DFT results

LaO₆PtSb (P312) was studied in DFT-PBEsol, where its mean atomic volume equals 13.8 Å³ per atom. Within HSE12, Co₈MoW₃ (P4̄m2) is found to have a density of states within about 0.4 eV of the Fermi energy of 0.289 states/eV per atom, an electron spin polarization in an energy window around E_F of -7.38 % and a largest single-site spin moment (m_max) of 2.235 μB. Within rVV10, LiNaS₄Ta₂ (P3̄m1) is found to have a m_e* of 0.55 m_0. lithium disulfide (LiS) (P6₃/mmc) was studied in CAM-B3LYP, where its mean atomic volume equals 16.4 Å³ per atom. AlO₆Pb₂Ta (Fm3̄m) was studied in SevenNet-0+D3(BJ) (machine-learned potential), where its VRH shear modulus G equals 86.45 GPa, its aggregate Young's modulus Y (VRH) equals 224.5 GPa, its elastic constant C11 equals 279.7 GPa, its elastic constant C12 equals 138.7 GPa, its elastic constant C44 equals 99.04 GPa and its Voigt-Reuss-Hill Poisson ratio ν_VRH equals 0.298. Within PET-OMat-S (machine-learned potential), O₆RuTaTi (P4₂nm) ((001)-plane biaxial strain: -1%) is found to have a strain energy of 2.262 meV atom⁻¹ and a ⟨σ_∥⟩ (tension positive) of -3.205 GPa. Within DFT-r2SCAN, Cu₂Se₂TeTi (Imm2) is found to have a mean atomic volume of 23.4 Å³ per atom. Ag₆AsBiO₈ (R3) was studied in DFT (LDA), where its density of states within about 0.4 eV of the Fermi energy equals 0.437 states/eV per atom. Within DFT-PBEsol, Al₈As₅PSb₂ (R3m) ((112̄0)-plane biaxial strain: +0.5%) is found to have a mean atomic volume of 24.3 Å³ per atom. Ti5Rh4Al (P4/mmm) was studied in DFT (LDA) (remark: without LO-TO splitting), where its maximum zone-center phonon frequency (no LO-TO splitting) equals 335 cm-1. Within TASK, In2Ga2Al3P7 (R3m) is found to have a m_e* of 0.40 m_0. Within DFT-PBEsol, FeMo₆Nb₈Ni (Fmmm) (at 12 GPa) is found to have a mean atomic volume of 15.0 Å³ per atom. In experiments on Ba2BiO6Ta (R-3), the band gap is 3.2 eV (film, 40 nm, optical absorption). Within DFT (LDA), Ba₂BiO₆Ta (C2/m) ((010)-plane biaxial strain: -3%) is found to have a theoretical electronic band gap of 2.25 eV. In experiments on In2Pt (Fm-3m), the volume is 21.37 Å³/atom (diffraction). Within SevenNet-0 (machine-learned potential), In2Pt (I4/mcm) is found to have a mean atomic volume of 21.5 Å³ per atom. CdNa₂O₄Pb (P2/m) was studied in DFT-r2SCAN, where its heat of formation equals -1.46 eV per atom. BaCa₃Cu₂Rh₆ (R3m) (-2.4% [0001] uniaxial strain) was studied in optB88-vdW, where its density of states within about 0.4 eV of the Fermi energy equals 0.928 states/eV per atom.